Within MACE-MPA-0+D3(BJ) (machine-learned potential), rhombohedral scandium gallium aluminum oxide (ScGaAl₂O₆) (R3) is found to have a second-order elastic constant C44 of 97.82 GPa, a Hill-averaged Poisson ratio of 0.287, a speed of sound (longitudinal, polycrystalline) of 8.708 km/s, a polycrystalline shear wave velocity of 4.761 km/s and a Debye temperature (elastic) of 743.2 K.
orthorhombic Ir-Co-Cu-Al compound IrCoCu₂Al₄ (Cmm2) (ε_[010] = +0.75%, uniaxial) was studied in PBE, where its density of states N(E) averaged over approximately E_F ± 0.2 eV equals 0.092 states/eV per atom, its E_strain equals 0.599 meV per atom and its uniaxial stress (+ tensile, − compressive) equals 1.938 GPa.
Measurements on GaP (zincblende, F-43m) find a static permittivity of 11.1 (300 K). wurtzite GaP (P6₃mc) was studied in PBEsol (remark: doubtful), where its ε_s equals 12.3.
Within PBEsol, Ta2WMo2 (C2/m) (+1.5% biaxial strain in the (001) plane, other dimensions held) is found to have a mean nearest-neighbour (NN) spacing of 2.770 angstrom, a shortest Mo–neighbor distance in the first coordination shell of 2.764 angstrom and a longest Mo bond length in the first coordination shell of 2.797 angstrom.
Measurements on BaAg2GeS4 (I-42m) find a band gap of 2.02 eV (powder, UV-Vis-NIR diffuse reflectance). tetragonal BaAg₂GeS₄ (I4̄2m) was studied in HSE06@PBE, where its calculated band-gap energy equals 1.60 eV.
Measurements on unstrained ZrN (NaCl type, Fm-3m) find a band gap of 0 eV (a metal, no gap). Within PBEsol, cubic zirconium nitride (ZrN) (Fm3̄m) (lattice fixed to that of InN) is found to have a calculated band-gap energy of 0.00 eV.
Within PBE+D3, a freestanding sheet of gallium sulfide (GaS) is found to have a valence band maximum below the vacuum level of 6.28 eV.
Within PET-OMat-S (machine-learned potential), Ru2CoCu (Pmm2) is found to have a lowest zone-centre optic mode frequency (negative when imaginary) of 115.9 1/cm.
Within PBE, LiGaS2 (P3m1) is found to have a second-order elastic constant C33 of 53.68 GPa and a second-order elastic constant C44 of 12.05 GPa.
Within optB88-vdW, trigonal Ga₂AlP₂As (P3m1) is found to have a hole eff. mass (directional harmonic avg.) of 0.160 m_e.
CuAlCr4S8 (F-43m) was studied in PBE0, where its magnetization M equals 0.86 Bohr magnetons per atom.
Within LDA, B2NP (P-6m2) is found to have a bulk modulus K of 97 GPa.
monoclinic ordered Ta₀.₅Nb₀.₅N (P2/m) was studied in LDA, where its formation energy from the elements equals -1.37 eV atom⁻¹.
anti-Ruddlesden–Popper Ca₄Bi₂O was studied in r2SCAN (remark: without LO-TO splitting), where its highest phonon wavenumber at q = 0 (without LO–TO splitting) equals 316 1/cm.
Within HSE06@PBE, Ruddlesden-Popper Sr2HfO4 (I4/mmm) (-1.6% biaxial strain in the (100) plane) is found to have a calculated minimum direct band gap of 5.611 eV.
Within LDA, monoclinic Pd-Ag-Cu-Sn compound PdAg₂Cu₃Sn₂ (Pm) is found to have a formation energy from the elements of -0.05 eV atom⁻¹.
Measurements on NbAs (I41md) find a volume of 17.39 Å³/atom (diffraction). hexagonal niobium arsenide (NbAs) (P6₃mc) was studied in PET-MAD-S 1.6 (machine-learned potential) (remark: doubtful: it relaxed to a cell whose proportions differ from the given one's by over 8%), where its volume per atom equals 21.9 Å³/atom.
Within revTPSS, hexagonal Li-Ir compound LiIr (P6̄m2) (sheared by +4.5% between the [0001] and [112̄0] axes) is found to have a density of states N(E) averaged over approximately E_F ± 0.2 eV of 0.633 states/eV per atom, an E_strain of 2.266 meV per atom and a shear stress σ_s of 1.204 GPa.
As measured, unstrained WS2 (3R, R3m) has an optical gap of 2.07 eV. 3R-WS2 (R3m) (-0.75% biaxial strain in the (0001) plane) was studied in HSE06@PBE, where its calculated band-gap energy equals 1.37 eV.
CeAg2Ga2 (I4/mmm) was studied in PET-OMat-S (machine-learned potential), where its second-order elastic constant C44 equals 37.68 GPa.
rhombohedral iron cobalt indium antimonide (Fe₂Co₄InSb) (R3̄m) was studied in PBE, where its second-order elastic constant C44 equals 46.63 GPa and its largest local spin magnetic moment μ_spin equals 2.946 Bohr magnetons.
Experiment gives AgNiO2 (2H delafossite, charge-ordered tripled cell, P6322) an ordered moment of 1.552 μB (for Ni, 4 K, neutron powder diffraction). hexagonal AgNiO₂ (P6₃/mmc) was studied in PBE, where its density of states N(E) averaged over approximately E_F ± 0.2 eV equals 0.544 states/eV per atom, its degree of spin polarisation around E_F equals 71.04 % and its largest local spin magnetic moment μ_spin equals 0.704 Bohr magnetons.
Within PBE, CdNiSeTe (Cm) is found to have a density of states N(E) averaged over approximately E_F ± 0.4 eV of 0.709 states/eV per atom.
orthorhombic NbTi₃Si₂Ge₂ (Pmmm) (ε_[001] = -2%, uniaxial) was studied in r2SCAN, where its calculated band-gap energy equals 0.00 eV.
GaAlAs2 (R3m) (on the lattice of GaAlP2) was studied in LDA, where its second-order elastic constant C44 equals 31.03 GPa.
tetragonal barium lead tin oxide (Ba₂PbSnO₆) (P4/mmm) was studied in r2SCAN, where its lattice parameter a equals 5.963 angstrom, its unit-cell edge length c equals 4.215 angstrom, its D_calc equals 7.718 g/cm3, its mean nearest-neighbour (NN) spacing equals 2.256 angstrom, its shortest Sn–neighbor distance in the first coordination shell equals 2.055 angstrom and its longest Sn bond length in the first coordination shell equals 2.107 angstrom.
Experimentally, unstrained ZrO2 (tetragonal, P42/nmc) has a highest zone-centre phonon of 648 cm⁻¹ (powder, Raman spectroscopy). tetragonal ZrO₂ (ε_[001] = +1.5%, uniaxial) was studied in rigid-ion Morse (force field) (remark: doubtful: this method may have relaxed the cell to another structure than the given one; without LO-TO splitting), where its highest phonon wavenumber at q = 0 (without LO–TO splitting) equals 717 1/cm.
trigonal cerium yttrium scandium oxide (Ce₂YScO₆) (P3m1) (P = 2 GPa) was studied in LAK, where its magnetization M equals 0.20 Bohr magnetons per atom.
Within PBE, trigonal lithium calcium gallium arsenide (LiCaGaAs₂) (P3m1) (-1.2% isotropic strain within the (0001) plane) is found to have a lowest zone-centre optic mode frequency (negative when imaginary) of 90.17 1/cm.
NbWS4 (P-6m2) (+0.5% biaxial strain in the (0001) plane) was studied in GFN1-xTB (tight binding), where its density of states N(E) averaged over approximately E_F ± 0.2 eV equals 0.751 states/eV per atom, its E_strain equals 0.601 meV per atom and its avg. in-plane stress (+ = tension) equals 0.951 GPa.
Experimentally, TiB2 (P6/mmm) has a volume of 8.55 Å³/atom (diffraction). hexagonal TiB₂ was studied in PBE, where its volume per atom equals 8.5 Å³/atom.
HfZrTi2N4 (C2/m) was studied in r2SCAN, where its lattice parameter a equals 10.27 angstrom, its length of lattice vector b equals 3.126 angstrom, its unit-cell edge length c equals 5.416 angstrom, its D_calc equals 8.177 g/cm3, its mean nearest-neighbour (NN) spacing equals 2.176 angstrom and its angle between the a and c axes of the conventional cell equals 100.1 deg.